Calculated properties

compound	space group	system	lab value	theory	calculated electronic band gap [eV]
trigonal ordered Cd$_{0.5}$Hg$_{0.5}$S	P3m1	at 6 GPa	-	PBEsol	0.23
rock-salt strontium monotelluride	Fm$\bar{3}$m	-	smallest direct gap 3.6 eV (optical spectroscopy)	GLLB-SC	3.33
antiperovskite Sc$_3$InN	Pm$\bar{3}$m	-	-	PBEsol	0.00
tetragonal ordered Sn$_{0.125}$Si$_{0.875}$	I$\bar{4}$2m	-	-	PBE0@PBE	1.59
tetragonal Nb$_4$CN$_2$	I4/mmm	-	-	optB88-vdW	0.00
rhombohedral lunar caustic	R$\bar{3}$c	-	-	PBE0@PBE	4.19
tetragonal TiAg$_2$Al	P4mm	on the lattice of TiCu2Al	-	r2SCAN	0.00
cubic zinc monoxide	F$\bar{4}$3m	-	band gap 3.27 eV (zinc blende)	rSCAN	1.14
cubic ordered Zn$_{0.75}$Cd$_{0.25}$Se	P$\bar{4}$3m	-	Zn0.75Cd0.25Se (alloy, F-43m): band gap 2.46 eV (film, 15 K, photoluminescence)	HSE06@PBE	2.06
tetragonal ordered Cd$_{0.5}$Zn$_{0.5}$Se	P$\bar{4}$m2	-	Cd0.5Zn0.5Se (alloy, F-43m): band gap 2.1 eV (experimental value quoted from Adachi's 2009 compilation)	PBE	0.78
cubic AgCuAl$_2$	Fm$\bar{3}$m	on the lattice of RhCuAl2	-	PBEsol	0.00
trigonal InAl$_2$As$_3$	P3m1	-	-	PBEsol	0.79
periclase (magnesium monoxide)	-	at 6 GPa	MgO (magnesia, Fm-3m) at ambient pressure: band gap 7.8 eV	GW (G0W0@PBE)	7.65
rhombohedral GaBP$_2$	R3m	-	-	GW (G0W0@PBEsol)	0.99
K3OI	Pm-3m	at 2 GPa	-	HSE06	2.56
rhombohedral cadmium dichloride	R$\bar{3}$m	-	band gap 6.4 eV (single crystal, near-normal-incidence reflectance)	PBE+D3(BJ)	3.45